{"compound": "monoclinic AlInSi2S6", "space_group": "Cm", "system": "+1.2% uniaxial strain along [100]", "method": "LDA", "calculated Eg [eV]": 0.99}
{"compound": "orthorhombic CaYC4", "space_group": "Cmmm", "method": "PET-OMat-S (machine-learned potential)", "atomic volume [Å³ per atom]": 14.7}
{"compound": "rhombohedral Nb2Ti3Ir", "space_group": "R-3m", "system": "on the lattice of Zr2Ti3Ir", "method": "HSE06", "calculated Eg [eV]": 0.00}
{"compound": "YPt2Ge2", "space_group": "I4/mmm", "method": "PBEsol", "heat of formation [eV atom⁻¹]": -0.84}
{"compound": "MgZr2Ga", "space_group": "P4/mmm", "method": "SG4", "remark": "without LO-TO splitting", "ω_max(Γ) [cm⁻¹]": 312}
{"compound": "InAl2BAs4", "space_group": "P3m1", "method": "GFN1-xTB (tight binding)", "atomic volume [Å³ per atom]": 20.5}
{"compound": "rhombohedral CsNa2RhCl6", "space_group": "R-3", "system": "at 6 GPa", "method": "N12-SX", "calculated Eg [eV]": 3.82}
{"compound": "MgPb2S2Se", "space_group": "I4/mmm", "system": "at 8 GPa", "method": "HSE06", "calculated Eg [eV]": 1.31}
{"compound": "Cd2SiO4", "space_group": "Fddd", "method": "PET-MAD-S 1.6 (machine-learned potential)", "atomic volume [Å³ per atom]": 12.5}
{"compound": "rhombohedral Ag5Sn", "space_group": "R32", "system": "+2.4% biaxial strain in the (10-10) plane", "method": "PBEsol", "lowest zone-center optical phonon frequency (negative if imaginary) [cm⁻¹]": 53.76}
{"compound": "AuMnSb", "space_group": "P4/nmm", "experiment": "AuMnSb (F-43m): volume = 21.58 Å³/atom (diffraction)", "method": "PBEsol", "remark": "not the ground state", "atomic volume [Å³ per atom]": 20.3}
{"compound": "monoclinic K2Ag2ThS4", "space_group": "C2/m", "system": "+0.8% uniaxial strain along [100]", "method": "HSE06", "calculated lowest direct band-gap energy E_dir [eV]": 2.436, "E_strained − E_unstrained [meV per atom]": 0.348, "uniaxial stress (tension positive) [GPa]": 0.544}
{"compound": "YScCdAg", "space_group": "P4mm", "method": "PBEsol", "heat of formation [eV atom⁻¹]": -0.33}
{"compound": "tetragonal Bi3O4Br", "space_group": "P4/mmm", "method": "mTASK", "onset of the high-absorption region (α ≥ 10/μm) [eV]": 4.405, "reflectance R at λ = 589 nm [%]": 15.10, "RI at 589 nm": 2.271, "optical constant k at λ = 589 nm": 0.000, "RI at 193 nm": 2.541, "optical constant k at λ = 193 nm": 1.210}
{"compound": "hexagonal BaPdO3", "space_group": "P63mc", "system": "+2.4% uniaxial strain along [11-20], other dimensions held", "method": "r²SCAN+D3(BJ)-ATM+SOC", "E_strained − E_unstrained [meV per atom]": 3.265, "uniaxial stress (tension positive) [GPa]": 2.811}
{"compound": "orthorhombic V2HfWS8", "space_group": "Pmm2", "method": "HSE06+D3(BJ)", "density of electronic states g(E) within roughly 0.4 eV on either side of the Fermi level [states/eV per atom]": 0.131, "spin polarization near the Fermi level [%]": 24.96, "Hill-averaged shear modulus GH [GPa]": 36.41, "VRH-averaged elastic modulus E [GPa]": 90.58, "highest spin moment of any atom [μB]": 0.996, "polycrystalline Poisson's ratio ν (Hill average)": 0.244}
{"compound": "BaCuAlSi2", "space_group": "I-4m2", "method": "LDA+SOC", "density of electronic states g(E) within roughly 0.2 eV on either side of the Fermi level [states/eV per atom]": 0.251}
{"compound": "Y2Ir2Li", "space_group": "Immm", "method": "PET-OMat-S (machine-learned potential)", "remark": "without LO-TO splitting", "ω_max(Γ) [cm⁻¹]": 453}
{"compound": "rhombohedral Zr3S3Se2Te", "space_group": "R3", "method": "rVV10", "me* [m_0]": 0.63}
{"compound": "hexagonal Ta4W3", "space_group": "P6/mmm", "method": "r²SCAN+SOC", "atomic volume [Å³ per atom]": 17.7}
{"compound": "rhombohedral LiAgPb2I6", "space_group": "R3", "system": "at 6 GPa", "method": "DSH", "calculated Eg [eV]": 3.44}
{"compound": "rhombohedral Ca3SiO5", "space_group": "R3m", "system": "-2.4% biaxial strain in the (10-10) plane", "experiment": "unstrained Ca3SiO5 (R3m): volume = 13.10 Å³/atom (diffraction)", "method": "PET-OMAD-S+D3(BJ) (machine-learned potential)", "atomic volume [Å³ per atom]": 12.8}
{"compound": "monoclinic neodymia (Nd2O3)", "space_group": "C2/m", "method": "PBEsol", "net magnetic moment μ [μB/atom]": 0.00}
{"compound": "tetragonal Cu2CdGeTe4", "space_group": "I-42m", "method": "LDA", "atomic volume [Å³ per atom]": 27.3}